- Cl4 Cu1 Rb2 in Cmce: r2SCANh volume per atom 28.6 Å³/atom; vs lab value: volume 28.70 Å³/atom (diffraction)
- monoclinic TlGaSe$_2$ in C2/c: rVV10 (remark: it relaxed far from the starting structure) volume per atom 29.0 Å³/atom; vs lab value: volume 28.00 Å³/atom (diffraction)
- α-BeH$_2$ in Ibam: SCAN theoretical E$_{gap}$ 5.97 eV
- Heusler LiPd$_2$Ge in Fm$\bar{3}$m: r²SCAN speed of sound for longitudinal waves 4.50 km s⁻¹, transverse sound velocity 1.95 km s⁻¹, Debye temperature T$_D$ 258 K; vs lab value: Debye temperature 244 K (from the heat capacity's T³ term, on a polycrystal)
- delafossite CoPdO2 in R-3m: revTPSS, Reuss's bound, as under hydrostatic pressure bulk elastic modulus 218 GPa; vs lab value: bulk modulus 224 GPa (3-layer polytype, powder, high-pressure XRD to 10 GPa)
- Bi4 Cs1 Te6 in C2/m: PBE theoretical E$_{gap}$ 0.41 eV; vs lab value: band gap 0.1 eV (powder, 295 K, infrared diffuse reflectance)
- C-type Dy$_2$O$_3$: r2SCAN+D3 ΔH$_f$ -3.94 eV/atom; vs lab value: formation enthalpy -445.2 kcal/mol (298 K)
- rock-salt CsF in Fm-3m: PBE theoretical smallest direct band-gap energy E$_g$,dir 5.56 eV
- spinel ZnGa$_2$O$_4$: r²SCAN elastic stiffness constant C$_{33}$ 271 GPa, elastic stiffness constant C$_{44}$ 119 GPa, elastic stiffness constant C$_{66}$ 119 GPa
- gamma-LiAlO$_2$: revPBE lattice constant a 5.270 Å, c-axis lattice parameter 6.355 Å; vs lab value: a = 5.169, c = 6.267 Å (γ)
- chalcopyrite MnGeP$_2$: r2SCAN0 ΔH$_f$ -0.35 eV/atom
- NaAl11O17 in P63/mmc: r2SCAN+D4 ΔH$_f$ -3.26 eV/atom
- P2 Se6 Sn2 in P2$_1$/c: HSE06 ΔH$_f$ -0.28 eV/atom
- Cs1 In1 Te2 in C2/c: AM05 volume per atom 44.1 Å³/atom; vs lab value: volume 42.56 Å³/atom (293 K, diffraction)
- full-Heusler Ru$_2$HfSn: PET-OMat (a learned potential that was trained on PBE), at its own relaxed structure and not DFT's ΔH$_f$ -0.60 eV/atom
- NaSb in P21/c: HSE06+D3 volume per atom 26.9 Å³/atom; vs lab value: volume 29.80 Å³/atom (diffraction)
- 1T-VSe$_2$: HSE06 theoretical E$_{gap}$ 0.00 eV
- rutile CrO$_2$: PBE0 volume per atom 9.3 Å³/atom; vs lab value: volume 9.50 Å³/atom (diffraction)
- rock-salt KBr in Fm$\bar{3}$m: vdW-DF2 ΔH$_f$ -1.92 eV/atom; vs lab value: formation enthalpy -393.8 kJ/mol (single crystal, 298.15 K, solution calorimetry)
- rock-salt NbC in Fm-3m: r2SCANh (remark: without LO-TO splitting) highest optical phonon frequency at Γ 522 cm⁻¹; vs lab value: zone-centre TO phonon 17 THz, or 567 cm⁻¹ (zone-centre optical mode, TO and LO not distinguished)
- CuSO$_4$·5H$_2$O in P$\bar{1}$: r2SCANh net magnetic moment μ 0.05 Bohr magnetons per atom
- O2 Th1 in Fm$\bar{3}$m: rVV10 elastic stiffness constant C$_{33}$ 343 GPa, elastic stiffness constant C$_{44}$ 70.2 GPa, elastic stiffness constant C$_{66}$ 70.2 GPa; vs lab value: C44 79 GPa (fluorite, single crystal, 298 K)
- B2 RuAl in Pm$\bar{3}$m: HSE06 shear modulus of a randomly oriented polycrystal 116 GPa, isotropic Young's modulus 297 GPa, Poisson coefficient ν in the isotropic approximation 0.282, elastic stiffness constant C$_{11}$ 359 GPa, elastic stiffness constant C$_{12}$ 160 GPa, elastic stiffness constant C$_{13}$ 160 GPa; vs lab value: shear modulus 106 GPa (polycrystal, experimental column of Table 8), Young's modulus 267 GPa, Poisson's ratio 0.28 (polycrystal, experimental column of Table 8)
- Ni2VGa in Fm-3m: revTPSS ΔH$_f$ -0.34 eV/atom
- tetragonal perovskite BaTiO$_3$: r²SCAN E$_{coh}$ 6.46 eV/atom
- Ta$_4$AlC$_3$ MAX phase: BEEF-vdW elastic stiffness constant C$_{33}$ 377 GPa, elastic stiffness constant C$_{44}$ 175 GPa, elastic stiffness constant C$_{66}$ 146 GPa
- dreyerite (BiVO$_4$): MS2 theoretical E$_{gap}$ 2.78 eV
- KTP-type RbTiO(PO$_4$): vdW-DF3-opt2 lattice constant a 12.979 Å, unit-cell parameter b 6.520 Å, c-axis lattice parameter 10.560 Å; vs lab value: a = 12.995, b = 6.518, c = 10.582 Å (diffraction, on the paper's own axes)
- tetragonal BiOBr in P4/nmm: PBE0 (remark: without LO-TO splitting) highest optical phonon frequency at Γ 501 cm⁻¹
- zabuyelite (Li2CO3) in C2/c: PBE0 ΔH$_f$ -1.98 eV/atom; vs lab value: formation enthalpy -1215.9 kJ/mol (298 K)
- Ba2B6O9(OH)4 in P21: r2SCAN0 theoretical E$_{gap}$ 8.37 eV
- carobbiite (KF): r2SCAN-L TO phonon frequency at Γ 192 cm⁻¹; vs lab value: zone-centre TO phonon 190 cm⁻¹ (cubic)